Calculated properties

According to BLYP, fcc Cu (P = 3 GPa) has an electronic DOS in a window of about ±0.2 eV centered on the Fermi energy of 0.290 states/eV per atom and an average vF of 11.50 10⁵ m/s.

According to DFT (PBE), Zn3PSb in #25 has a formation energy per atom of 0.09 eV/atom.

At the MACE-MPA-0 (machine-learned potential) level, Zn5Hg2S6Se in #160 (-2.25% equibiaxial strain in (0001), other strain components zero) shows a strain-induced change in total energy of 9.932 meV/atom and an average in-plane stress (tensile positive) of -3.337 GPa.

According to DFT (PBE), Co4PrB in #191 has a cell volume per atom of 12.9 A^3/atom. Measurements on Co4PrB (P6/mmm) find a volume of 13.02 Å³/atom (diffraction).

At the DFT (PBE) level, HfWO4 in Pc (+1% uniaxial strain along [001]) shows an electronic DOS in a window of about ±0.4 eV centered on the Fermi energy of 0.358 states/eV per atom, a strain-induced change in total energy of 0.826 meV/atom and a σ (uniaxial, tension positive) of 2.334 GPa.

At the rev-vdW-DF2 level, CdMgTe2 in P-6m2 shows a cell volume per atom of 35.8 A^3/atom.

At the DFT (PBE) level, ScB2AlN4 in P-42m shows a mass density of 3.448 g cm⁻³, an avg. NN distance rNN of 1.744 angstrom, an a of 4.063 angstrom, a c-axis length of 4.363 angstrom and an avg. NN distance at the B site (4 neighbors) of 1.675 angstrom.

According to PBE+D3(BJ), Ga3InSe4 in #156 has a lowest Γ-point phonon frequency excluding acoustic modes (imaginary reported as negative) of 19.57 cm⁻¹.

According to DFT (PBEsol), Mn2NdSi2 in #139 (uniaxial [001] strain of -1%) has a ⟨ε⊥⟩ of 0.324 %.

At the HSE06+D3(BJ) level, Au3CsO2 in #164 shows a theoretical Eg (direct) of 3.093 eV.

At the DFT (PBEsol) level, a two-dimensional crystal of NbAlAs2Br2 (-1.6% equibiaxial in-plane strain) (remark: doubtful) shows an E_vac − E_CBM of 4.87 eV.

According to DFT (r2SCAN), Nb2Mn2Cd2O9 in #165 has a largest single-site spin moment (m_max) of 4.530 μ_B.

At the GFN1-xTB (tight binding) level, wurtzite GaN (biaxial ε∥ = -1.5%, (0001) plane) shows a strain-induced change in total energy of 4.037 meV/atom and an average in-plane stress (tensile positive) of -3.374 GPa.

According to DFT (PBEsol), Sr2PbZrO6 in Fm-3m (at 2.5 GPa) has a cell volume per atom of 14.3 A^3/atom.

According to DFT (PBE), Cu2InAlO4 in P-3m1 (+3.6% uniaxial strain along [1-100]) has a cell volume per atom of 12.4 A^3/atom.

At the DFT (PBE) level, Sn2GeS3 in #164 shows a mass density of 4.845 g cm⁻³, an avg. NN distance rNN of 2.831 angstrom, an a of 4.029 angstrom, a c-axis length of 9.902 angstrom and an avg. NN distance at the S site (6 neighbors) of 2.854 angstrom.

According to DFT (LDA), Ti2HfN2O in #107 (biaxial ε∥ = -1.5%, (001) plane) has a cell volume per atom of 9.7 A^3/atom.

At the DFT (PBE) level, spinel In2CdO4 in #227 (biaxial ε∥ = +0.75%, (110) plane) shows an electron band mass of 0.15 m0.

At the DFT (PBEsol) level, Ge2SnSiO8 in #1 (biaxial ε∥ = -1.5%, (001) plane) shows a first-shell Sn bond distance (max.) of 1.946 angstrom and a relative change in the (001) interplanar spacing of 0.574 %.

At the DFT (r2SCAN) level, Au5Na in #191 shows a cell volume per atom of 20.5 A^3/atom.

According to SevenNet-0 (machine-learned potential), CdZn4S5 in R3m has a formation energy per atom of -0.76 eV/atom.

At the PBE0@PBE level, SnCd2Li4GeS8 in #6 shows a theoretical Eg (direct) of 3.887 eV.

According to GW (G0W0 from PBE), ε-InSe (biaxial ε∥ = -0.8%, (0001) plane) has a theoretical band gap of 1.01 eV. Experimentally, unstrained InSe (P-6m2) has a band gap of 1.31 eV (4 K, near-band-edge photoluminescence peak).

According to DFT (PBEsol), body-centered cubic Na has a cell volume per atom of 36.3 A^3/atom. In experiments on it, the volume is 39.49 Å³/atom (293 K, diffraction).

At the MACE-MPA-0 (machine-learned potential) level, Mn3Ni6InGa2 in P-3m1 (-2.4% biaxial strain in the (0001) plane) shows a strain-induced change in total energy of 13.96 meV/atom and an average in-plane stress (tensile positive) of -7.293 GPa.

At the DFT (LDA) level, Sn4Pt in #68 (biaxial ε∥ = +0.75%, (001) plane) shows an a of 6.425 angstrom, a lattice constant b of 11.37 angstrom, a c-axis length of 6.332 angstrom, a mass density of 9.617 g cm⁻³, an avg. NN distance rNN of 2.775 angstrom and a minimum first-shell distance around Pt of 2.775 angstrom. Measurements on Sn4Pt (Ccce) find a = 6.404, b = 11.309, c = 6.365 Å (single crystal, 100 K, single-crystal X-ray diffraction, on the paper's own axes).

According to DFT (LDA), CuK5Sb2 in #166 has a cell volume per atom of 32.7 A^3/atom.

At the DFT (PBEsol) level, Sn3GeO8 in Cmmm (remark: doubtful: it includes the strain energy of another functional's geometry) shows an energy relative to the Immm ordering of -4.685 meV/atom.

According to PBE+D3(BJ), W3MoS8 in Imm2 (+0.75% biaxial strain in the (010) plane) has a directional harmonic mean hole mass ⟨1/mh*⟩⁻¹ of 0.626 m0, a strain-induced change in total energy of 1.648 meV/atom and an average in-plane stress (tensile positive) of 2.173 GPa.

At the PBE+D3(BJ) level, MoWS4 in C2/m (+0.5% biaxial strain in the (100) plane) shows a cell volume per atom of 17.5 A^3/atom.

According to PET-OMat-S (machine-learned potential), Mn2CuLiO4 in #2 (remark: without LO-TO splitting) has a highest phonon wavenumber at q = 0 (without LO–TO splitting) of 730 cm⁻¹.

At the PBE+D3(BJ) level, KSb2NbO6 in #99 (remark: without LO-TO splitting) shows a highest phonon wavenumber at q = 0 (without LO–TO splitting) of 827 cm⁻¹.